{"compound": "CuBeGaSe3", "space_group": "Cm", "method": "HSE06", "calculated least direct gap [eV]": 1.85, "calculated band gap with spin-orbit coupling [eV]": 1.83}
{"compound": "CaCd2P2", "space_group": "P-3m1", "method": "HSE06", "calculated least direct gap [eV]": 1.60, "calculated band gap with spin-orbit coupling [eV]": 1.58, "lab value": "band gap = 1.58 eV (powder, photoluminescence)"}